First-principles data

With DFT-r2SCAN, we obtain for tetragonal CaPd2P2 (space group I4/mmm, No. 139) (remark: without LO-TO splitting) a top optical phonon of 452 cm⁻¹. Calculations on Li4AgF5 (space group R-3m) (+3% biaxial strain in the (0001) plane) with DFT-PBE yield a strain normal to the (0001) plane of -1.471 %. When unstrained TaNO (C2/m) is measured, the smallest direct gap is 2.59 eV (powder, optical). Calculations on γ-TaNO (+2.25% uniaxial deformation along [010]) with HSE06@PBE yield a calculated smallest direct gap of 3.638 eV. With DFT-PBEsol, we obtain for tetragonal GaAlP2 (space group P-4m2, No. 115) (+1.5% uniaxial deformation along [001]) a lattice constant a of 3.840 Å, a lattice constant c of 5.533 Å, a density of 3.229 g/cm³, a mean distance to the nearest neighbour of 2.365 Å, a shortest distance from Al to its first shell of neighbours of 2.369 Å and a longest distance from Al to its first shell of neighbours of 2.369 Å. With DFT-PBEsol, we obtain for InGaAl2N4 (space group Pm) (-1.2% biaxial strain in the (010) plane) a longest distance from N to its first shell of neighbours of 2.142 Å and a strain normal to the (010) plane of 0.893 %. Calculations on tetragonal SnGe5 (space group I-4m2, No. 119) with PET-MAD-S 1.6 (machine-learned potential) yield a volume of 25.0 Å³ per atom. With r2SCAN+D3(BJ), we obtain for Mo4SSe7 (space group Pm) a shortest distance from S to its first shell of neighbours of 2.404 Å and a longest distance from S to its first shell of neighbours of 2.413 Å. Calculations on BaPbZr2O6 (space group Pmm2) (-2.4% uniaxial strain along [100]) with DFT (LDA) yield a mean electron mass of 0.65 electron masses. Calculations on Pb3SO6 (space group Cmcm) with DFT (LDA) yield a calculated smallest direct gap of 2.612 eV. With LAK, we obtain for alpha-Sn (space group Fd-3m) a density of states within about 0.2 eV of the Fermi level of 0.035 states/eV per atom. Calculations on trigonal MgZn3O4 (space group P3m1, No. 156) (+4.5% uniaxial deformation along [0001]) with DFT-PBEsol yield an energy relative to the unstrained cell of 10.40 meV/atom and a uniaxial stress, positive in tension of 6.812 GPa. With SevenNet-l3i5 (machine-learned potential), we obtain for monoclinic Sr3Si2P4 (space group C2/c, No. 15) (using the Sr3Si2As4 cell parameters) (remark: without LO-TO splitting) a top optical phonon of 404 cm⁻¹. Calculations on a two-dimensional crystal of GaSBr with DFT-PBEsol (remark: without LO-TO splitting) yield a top optical phonon of 345 cm⁻¹. Calculations on monoclinic Mg3SeTe2 (space group C2/m, No. 12) with DFT-r2SCAN yield an energy of formation of -1.11 eV per atom. With DFT-PBE, we obtain for Sr2SnMnO6 (space group P-3m1) (remark: not the ground state) a net moment of 0.30 μB per atom. Calculations on trigonal SnSi3O8 (space group P3m1, No. 156) (using the GeSi3O8 cell parameters) with BLYP yield a mean electron mass of 0.81 electron masses.